Calculated properties

1. K2NaYF6 (space group Fm-3m): GGA-PBE Poisson's ratio (Hill average) 0.278, longitudinal speed of sound in a polycrystal 4.561 km/s, transverse speed of sound in a polycrystal 2.529 km/s, elastic Debye temperature 322.8 K
2. F2 Hg1 (space group No. 225): DFT-LDA Poisson's ratio (Hill average) 0.422
3. fcc Ag: GGA-PBE Poisson's ratio (Hill average) 0.361, longitudinal speed of sound in a polycrystal 3.572 km/s, transverse speed of sound in a polycrystal 1.664 km/s, elastic Debye temperature 213.6 K; vs measured: Poisson's ratio = 0.37 (polycrystal, 295 K), longitudinal speed of sound = 3.6 km/s (approximate), transverse speed of sound = 1.61 km/s (polycrystal, 295 K), Debye temperature = 212 K (fcc, at T near the Debye temperature, x-ray diffraction)
4. O3 Pb1 Ti1 (space group No. 221), cell parameters taken from BaTiO3: GGA-PBEsol Poisson's ratio (Hill average) 0.265, longitudinal speed of sound in a polycrystal 5.785 km/s, transverse speed of sound in a polycrystal 3.271 km/s, elastic Debye temperature 465.0 K; vs measured: unstrained O3 Pb1 Ti1 (tetragonal perovskite, P4mm): Poisson's ratio = 0.2; unstrained O3 Pb1 Ti1 (P4mm): Debye temperature = 337 K (polycrystal, calorimetric, specific heat)